compound & space group & method & enthalpy of formation [eV per atom] & experimental value \\
\hline
monoclinic Cd1 O7 S2 & C2 & r²SCANh & -1.42 & - \\
tetragonal Ba1 Be1 Mn1 P2 & P4_2/mmc & r²SCAN & -0.91 & - \\
hexagonal O3 W1 & P-62m & r²SCAN+rVV10 & -2.30 & O3 W1 (P21/c): formation enthalpy = -838.6 kJ/mol (298 K) \\
Rb2AgVSe4 & Fddd & r²SCAN & -1.03 & - \\
rhombohedral Mo1 O2 & R3m & GGA-PBE & -1.90 & Mo1 O2 (monoclinic, P21/c): formation enthalpy = -2.03 eV/atom \\
monoclinic Co1 Ge3 Ni3 Sb1 & Pm & r²SCAN & -0.17 & - \\
monoclinic Br1 Cl6 Ga2 Li1 & C2 & r²SCAN+rVV10 & -1.47 & - \\
triclinic Br4 Cl8 K3 Mn3 & P-1 & GGA-PBE & -1.25 & - \\
tetragonal Ir2 La1 Si6 U1 & P4mm & GGA-PBE & -0.70 & - \\
Sc2Co & I4/mcm & r²SCAN & -0.13 & formation enthalpy = -80.2 kJ/mol (give or take 0.02, by direct synthesis calorimetry) \\
MoS2 & Pm & GGA-PBE & -0.77 & MoS2 (molybdenite, P63/mmc): formation enthalpy = -271.8 kJ/mol (298.15 K) \\
hexagonal Be1 C1 O3 & P-6 & GGA-PBE & -1.80 & Be1 C1 O3 (phase not stated): formation enthalpy = -1024 kJ/mol \\
Sr2IrNbO6 & P21/m & r²SCAN & -2.59 & - \\
Li2MnTeSe & P42mc & r²SCAN & -1.02 & - \\
monoclinic Cr1 Na2 O2 & P2_1/m & r²SCAN & -1.71 & - \\
hexagonal Mo5 Ni2 Se13 & P-6m2 & r²SCAN & -0.61 & - \\